PBEsol gives matlockite (PbFCl) (P = 6 GPa) a static εr of 21.7.
PBEsol gives ordered ZnTe0.75S0.25 (P-43m) (biaxially strained by -0.8% in the (001) plane) (remark: doubtful) a static εr of 11.4.
When ZnS (sphalerite, F-43m) is measured, the static permittivity is 8.3 (at 10^12 Hz). PBE gives 6H-ZnS a static εr of 9.3.
Experimentally, TiO2 (P42/mnm) has a static permittivity of 100 (rutile, 298 K). PBEsol gives rutile TiO2 (P42/mnm) a static εr of 442.4.
As measured, NaCl (Fm-3m) has a static permittivity of 6.12 (298 K, DC). PBE gives B2 NaCl (Pm-3m) a static εr of 20.9.
Experiment gives NaNO2 (Imm2) a static permittivity of 8 (298 K, at 1 kHz). PBE predicts that NaNO2 (Imm2) has a static εr of 5.3.
PBEsol gives Al2PAs (P3m1) (+1.5% biaxial strain in the (0001) plane) a static εr of 11.2.
PBE gives ordered Sc0.5Ga0.5N (R-3m) a static εr of 53.0.
PBE+D3(BJ) predicts that ordered WS0.5Se1.5 (P3m1) (biaxially strained by +1.5% in the (0001) plane) (remark: doubtful) has a static εr of 13.1.
Measurements on ZrO2 (P42/nmc) find a static permittivity of 26 (tetragonal, ceramic, 298 K, at 100 kHz). PBEsol gives tetragonal ZrO2 a static εr of 50.0.
PBEsol gives Na3VO4 (I-42m) (+2.4% biaxial strain in the (001) plane, other dimensions held) a static εr of 6.0.
In the lab, LiH (Fm-3m) shows a static permittivity of 12.9 (298 K, 7Li isotope). LDA predicts that rock-salt LiH has a static εr of 14.1.
r2SCAN+D3(BJ)-ATM gives K2Sb2Al2O7 (P-3m1) (+2.4% shear strain between [1-100] and [0001]) a static εr of 7.0.
PBEsol predicts that the scandium magnesium oxide Sc2MgO4 (R3m) (P = 5 GPa) has a static εr of 18.0.
PBEsol predicts that ordered Ge0.5Si0.5O2 (Cmmm) (biaxially strained by +2.4% in the (001) plane) has a static εr of 14.7.
r²SCAN predicts that B1 RbH has a static εr of 7.5.
PBEsol predicts that Al5PAs4 (R3m) has a static εr of 11.3.
r²SCAN predicts that PbSiC2 (P3m1) (remark: doubtful) has a static εr of 14.2.
PBE gives ordered Cd0.5Zn0.5Te (P-4m2) (ε = +1.6% along [001], all other strain components zero) (remark: doubtful) a static εr of 13.5.
r²SCAN predicts that the yttrium indium nitride Y2InN3 (P-3m1) (P = 15 GPa) has a static εr of 31.0.
PBE+D3(BJ) predicts that MoSSe (P63mc) has a static εr of 14.1.
PBE predicts that the beryllium zinc sulfide BeZnS2 (I-42d) has a static εr of 8.6.
As measured, Y2O3 (Ia-3) has a static permittivity of 15 (gate dielectric). PBEsol gives hexagonal Y2O3 (P-3m1) a static εr of 19.3.
Experimentally, PbF2 (Fm-3m) has a static permittivity of 29.3 (cubic). BLYP predicts that PbF2 (Fm-3m) has a static εr of 32.7.
r²SCAN predicts that the yttrium scandium indium nitride YScIn2N4 (R-3m) (under uniaxial strain of -3% in the [11-20] direction) has a static εr of 42.1.
Experimentally, AlP (F-43m) has a static permittivity of 9.8 (compilation). PBE predicts that zinc-blende AlP (F-43m) has a static εr of 10.4.
PBE+D3(BJ) gives ordered MgCl1.5Br0.5 (P3m1) a static εr of 5.7.
PBEsol gives LiNO3 (R-3c) (under uniaxial strain of +1% in the [11-20] direction) a static εr of 7.1.
PBE predicts that the barium cadmium phosphide BaCd2P2 (P-3m1) (biaxially strained by -2.4% in the (0001) plane) (remark: doubtful) has a static εr of 23.0.
PBEsol gives the magnesium cadmium zinc sulfide MgCdZn2S4 (Pm) a static εr of 8.7.
r²SCAN gives Al2GaInSc8N12 (P-1) (biaxially strained by -3% in the (001) plane) (remark: doubtful) a static εr of 36.0.
Experiment gives CdTe (zincblende, F-43m) a static permittivity of 10.4 (300 K). PBE gives wurtzite CdTe (remark: doubtful) a static εr of 12.2.